Rb2LaDySe4 [No. 10] by r2SCAN+rVV10 → average volume per atom 31.8 Å³ per atom
MgRu2O8 [No. 1] by r2SCAN+rVV10 → stiffness matrix element C44 8.5 GPa, stiffness matrix element C55 10.7 GPa, stiffness matrix element C66 5.7 GPa, stiffness matrix element C14 -0.1 GPa, stiffness matrix element C15 -1.0 GPa, stiffness matrix element C16 -2.1 GPa
Cs2Tl2MnCl6 [No. 12] by r2SCAN+U+rVV10 → E above hull 90 meV atom⁻¹, theoretical density 4.26 g/cm³, ΔEf with SOC -1.618 eV atom⁻¹
Tl2MnV2Te6 [No. 12] by r2SCAN+rVV10 → average volume per atom 29.6 Å³ per atom
CaPdPtGe2 [No. 129] by r2SCAN meta-GGA (remark: metallic, and in good metals electrons carry most of the heat) → ratio of bulk to shear moduli (K/G) 4.16, longitudinal sound velocity 4.13 km/s, sound velocity vT (shear mode) 1.76 km/s, average elastic wave velocity vm 1.99 km/s, Debye temperature (ΘD) 223 K, κph,min 0.60 W m-1 K-1
La2RhZn2 [C2/m] by r2SCAN meta-GGA → width of the hyperbolic frequency range 0.00 eV, average interband contribution to Im(ε) in the 800–2500 nm range 42
Sr2GaWO6 [No. 14] by r2SCAN+U → width of the fully spin-polarized energy window below the VBM 2.22 eV, width of the fully spin-polarized energy window above the CBM 0.49 eV
LaMgGa4 [No. 191] by r2SCAN meta-GGA → magnitude of e²qQ/h at the Mg site 2.26 MHz, highest Mg NQR frequency 0.677 MHz, EFG Vzz (Ga) 2.19 ×10²¹ V/m², asymmetry parameter of the electric field gradient at Ga 0.00, magnitude of e²qQ/h at the Ga site 9.06 MHz, highest Ga NQR frequency 4.53 MHz
NaInZrBr6 [No. 163] by r2SCAN+rVV10 → EFG Vzz (Br) 14.6 ×10²¹ V/m², asymmetry parameter of the electric field gradient at Br 0.38, magnitude of e²qQ/h at the Br site 109 MHz, highest Br NQR frequency 56.0 MHz
ordered Hf1.5Zr0.5Ge [No. 42] by r2SCAN meta-GGA → abs. cross section per particle volume (small sphere in water, 400–700 nm) 13 μm²/μm³, abs. cross section per particle volume (small sphere in water, 700–1350 nm) 5.4 μm²/μm³
Sc3Rh2Ge4 [No. 12] by r2SCAN meta-GGA → density of states at the Fermi energy 0.56 per eV per atom
NaAlI4 [Pnma] by r2SCAN+rVV10 → average volume per atom 39.6 Å³ per atom; vs lab value: volume = 41.29 Å³/atom (diffraction)